trigonal ordered Mg0.25Cd0.25Zn0.5O (P3m1) was studied in PET-OMat-S+D3(BJ) (machine-learned potential), where its average volume per atom equals 13.1 Å3/atom.
Within PET-OMat-S (machine-learned potential), tetragonal ordered Mg0.5Cd0.5Sc4Zr (I4/mmm) (+0.8% biaxial strain in the (110) plane) is found to have an average volume per atom of 23.9 Å3/atom.
Within PET-MAD-S 1.6 (machine-learned potential), tetragonal ordered KBr0.2I0.8 (I4/mmm) is found to have an average volume per atom of 42.8 Å3/atom.
rhombohedral BGa4P4Sb (R3m) was studied in r2SCAN+SOC, where its average volume per atom equals 20.1 Å3/atom.
tetragonal platinum monosulfide (P42/mmc) was studied in PBEsol, where its average volume per atom equals 18.3 Å3/atom. When PtS (P42/mmc) is measured, the volume is 18.36 Å³/atom (diffraction).
tetragonal CuGa2Zr (P4/nmm) was studied in LDA, where its average volume per atom equals 15.8 Å3/atom.
tetragonal AuNNbZr2 (P4/mmm) was studied in r²SCAN, where its average volume per atom equals 16.8 Å3/atom.
CsNa2As (R-3m) was studied in PBEsol, where its average volume per atom equals 33.4 Å3/atom.
Within PBEsol, L12 ZrIr3 (Pm-3m) is found to have an average volume per atom of 15.2 Å3/atom. Measurements on it find a volume of 15.29 Å³/atom (diffraction).
Within LDA, MgSnO3 (R32) is found to have an average volume per atom of 11.0 Å3/atom.
Within PBEsol, rhombohedral ordered Cd0.5Zn0.5Se0.5Te0.5 (R3m) (-0.8% biaxial strain in the (10-10) plane) is found to have an average volume per atom of 27.8 Å3/atom.
Within MACE-MPA-0 (machine-learned potential), cubic AgPd2Zn (Fm-3m) is found to have an average volume per atom of 15.7 Å3/atom.
Within SevenNet-l3i5 (machine-learned potential), trigonal AlAs2Ga2P (P3m1) (at 4 GPa) is found to have an average volume per atom of 21.4 Å3/atom.
Within optB88-vdW, tetragonal LaNi2P2 (I4/mmm) (at 2.5 GPa) is found to have an average volume per atom of 15.6 Å3/atom. Measurements on LaNi2P2 (I4/mmm) at ambient pressure find a volume of 15.47 Å³/atom (diffraction).
rhombohedral GaPSZn (R3m) was studied in PBEsol, where its average volume per atom equals 19.7 Å3/atom.
Within vdW-DF3-opt2, Sr3Al2O6 (I4/mmm) (at 6 GPa) is found to have an average volume per atom of 12.4 Å3/atom.
Within rev-vdW-DF2, triclinic Br2NbSe2 (P-1) is found to have an average volume per atom of 26.5 Å3/atom. In the lab, it shows a volume of 26.08 Å³/atom (diffraction).
Within PET-MAD-S 1.6 (machine-learned potential), rhombohedral F3O3Rb3W (R3) is found to have an average volume per atom of 19.0 Å3/atom.
cubic LaPdPt4 (F-43m) was studied in PET-MAD-S 1.6 (machine-learned potential), where its average volume per atom equals 18.3 Å3/atom.
Within SevenNet-0 (machine-learned potential), KCsAl2Si2 (P4mm) (remark: doubtful: it relaxed to a cell whose proportions differ from the given one's by over 8%) is found to have an average volume per atom of 31.9 Å3/atom.
MgZn2O3 (I-4m2) (at 8 GPa) was studied in TM, where its average volume per atom equals 11.3 Å3/atom.
hexagonal ordered Ge0.5Si0.5C (P-6m2) (-1% uniaxial strain along [11-20]) was studied in r2SCAN+rVV10, where its average volume per atom equals 15.0 Å3/atom.
orthorhombic hafnium germanate (Cmmm) (+3% biaxial strain in the (001) plane) was studied in rMS-RPBEl, where its average volume per atom equals 11.7 Å3/atom. As measured, unstrained HfGeO4 (I41/a) has a volume of 10.34 Å³/atom (diffraction).
monoclinic ordered Sn0.5Ge0.5SSe (C2/m) was studied in LDA, where its average volume per atom equals 21.9 Å3/atom.
BaZrP2O8 (P-3m1) was studied in PBEsol, where its average volume per atom equals 14.9 Å3/atom.
Within LDA, orthorhombic stannous oxide (Pmn21) is found to have an average volume per atom of 17.3 Å3/atom. When SnO (P4/nmm) is measured, the volume is 17.48 Å³/atom (diffraction).
Within HSEsol, tetragonal Co2IrNb (P4/mmm) (+0.8% biaxial strain in the (110) plane) is found to have an average volume per atom of 12.5 Å3/atom.
Within MS-PBEl, tetragonal AuBaGa2Si (I4mm) is found to have an average volume per atom of 21.9 Å3/atom.
tetragonal BeHgS2 (P-4m2) (-0.75% uniaxial strain along [001]) was studied in PBEsol, where its average volume per atom equals 19.0 Å3/atom.
post-perovskite MgGeO3 (Cmcm) (+0.75% uniaxial strain along [010]) was studied in r²SCAN, where its average volume per atom equals 9.1 Å3/atom. Experimentally, unstrained MgGeO3 (C2/c) has a volume of 10.88 Å³/atom (293 K, diffraction).
Within r2SCAN+rVV10, orthorhombic Ga5LaNi2 (Immm) is found to have an average volume per atom of 16.6 Å3/atom.
monoclinic selenium (C2/m) (at 4 GPa) was studied in HSE06+D3(BJ), where its average volume per atom equals 21.7 Å3/atom. Experimentally, Se (P21/c) at ambient pressure has a volume of 28.47 Å³/atom (173 K, diffraction).